Calculated properties

sinoite (disilicon dinitride oxide), biaxially strained by +3.6% in the (010) plane, cell otherwise fixed / PBEsol / mean distance to the nearest neighbour 1.699 Å / shortest distance from O to its first shell of neighbours 1.660 Å / longest distance from O to its first shell of neighbours 1.660 Å
C₂TaW (P3m1), -2.4% uniaxial deformation along [11̄00] / PBE / mean transverse strain 0.933 %
AgCo₂Ni₂ (R3̄m) / PET-OMat-S (machine-learned potential) / elastic constant C44 49.39 GPa / Poisson's ratio (Hill average) 0.323 / longitudinal speed of sound in a polycrystal 5.201 km/s / transverse speed of sound in a polycrystal 2.661 km/s / elastic Debye temperature 384.3 K
BBe₂F₂KO₃ (R32), under an applied pressure of 15 GPa / PBEsol / lowest optical phonon at the zone centre (negative if imaginary) 180.1 cm⁻¹ / mean electronic relative permittivity 2.689 / long-wavelength refractive index (mean over directions) 1.640 / birefringence (extraordinary less ordinary index) -0.049 [observed: BBe2F2KO3 (R32) at ambient pressure: refractive index 1.4044 (at 400 nm, along c), size of the birefringence 0.08 (single crystal, at 200 nm)]
h-boron nitride (P6₃/mmc), biaxially strained by -2.25% in the (0001) plane, cell otherwise fixed / LDA (remark: doubtful) / hole mass (harmonic mean over directions) 0.869 m_e
CMoN₂Ta₂ (Amm2) / PBEsol / volume 11.2 Å³ per atom
O₆Pb₂SnZr (P4mm), -3.6% uniaxial deformation along [001] / PBEsol / hole mass (harmonic mean over directions) 0.661 m_e / energy relative to the unstrained cell 12.68 meV/atom / uniaxial stress, positive in tension -8.440 GPa
NbWO5 (I4mm), at 4.5 GPa / PBE / volume 18.0 Å³ per atom
ordered Hf₀.₂₅Ti₀.₇₅O₂ (C2/m), under +1.2% shear between [001] and [010] / r2SCAN / hole mass (harmonic mean over directions) 2.333 m_e / energy relative to the unstrained cell 0.606 meV/atom / shear stress 1.478 GPa
SeTeZr, nanosheet, uniaxially strained in-plane by -1%, normal to a shortest lattice vector / r2SCAN / work function 4.93 eV
zinc-blende cadmium oxide / PBEsol / bulk modulus 107 GPa [observed: CdO (Fm-3m): bulk modulus 140 GPa]
O₆Si₂Zr (C2), +1.2% uniaxial deformation along [010] / PBEsol / energy relative to the unstrained cell 0.167 meV/atom / uniaxial stress, positive in tension 0.534 GPa